According to DFT (LDA), F5 Fr2 Rh1 in P4/mmm (remark: doubtful: it includes the strain energy of another functional's geometry) has a formation energy per atom of -2.35 eV atom⁻¹.

According to hybrid DFT (HSE06), Ir1 Ti4 Zn3 in P4/mmm has a D(E) averaged from about 0.2 eV below to about 0.2 eV above E_F of 0.484 states/eV per atom, a Hill-averaged shear modulus G_H of 53.44 GPa, an E_VRH of 143.4 GPa, an elastic stiffness constant C11 of 275.8 GPa, an elastic stiffness constant C12 of 51.62 GPa and an elastic stiffness constant C13 of 130.1 GPa.

At the hybrid DFT (HSE06) level, ordered CaTe₀.₆S₀.₂Se₀.₂ in Cm shows an average Ca-site bond length (6 nearest neighbors) of 3.084 angstrom.

At the hybrid DFT (HSE06) level, Hf1 O6 Sc2 Zn1 in R3 shows a calculated energy gap of 6.07 eV.

According to PET-MAD-S 1.6 (machine-learned potential), Ag2 Pb1 S2 Se2 Zr1 in C2 has a lowest ω_opt(Γ) (< 0 if imaginary) of 25.40 cm^-1.

According to DFT (r2SCAN), Ru2NiGa in P4/mmm has a D(E) averaged from about 0.2 eV below to about 0.2 eV above E_F of 0.858 states/eV per atom, a mean magnitude of the group velocity on the Fermi surface of 3.893 10⁵ m/s, a Hill-averaged shear modulus G_H of 116.6 GPa, an E_VRH of 303.0 GPa, an elastic stiffness constant C11 of 450.1 GPa and an elastic stiffness constant C12 of 92.70 GPa.

According to DFT-PBEsol, Au1 Hf1 Pd1 Pt1 in I-4m2 has a volume per atom of 16.3 Å³ per atom.

According to TPSS, Ni2SiO4 in Fd-3m (-1.5% biaxial strain in the (111) plane) has a maximum atom-resolved spin moment of 1.606 μB. In experiments on unstrained Ni2SiO4 (Pnma), the ordered moment is 2.03 μB (for Ni, 2 K, neutron powder diffraction).

At the HSE06+D3(BJ) level, trigonal Se (+2% uniaxial strain along [0001]) shows a calculated energy gap of 1.26 eV. In the lab, unstrained Se (P3121) shows a band gap of 1.85 eV.

At the DFT (r2SCAN) level, B1 Ni2 in C2/m (remark: without LO-TO splitting) shows a highest Γ-point phonon frequency of 691 cm^-1.

According to DFT (r2SCAN), cubic AgTaO₃ has a volumetric mass density of 9.022 g/cm³, a ⟨d_NN⟩ of 2.143 angstrom, a cell length a of 3.958 angstrom and an average Ag-site bond length (12 nearest neighbors) of 2.799 angstrom. In the lab, AgTaO3 (perovskite type) shows a density of 9.244 g/cm³ (X-ray cell volume).

At the WC level, C1 Mo2 in P-3m1 (+0.75% biaxial strain in the (10-10) plane) shows a volume per atom of 12.5 Å³ per atom.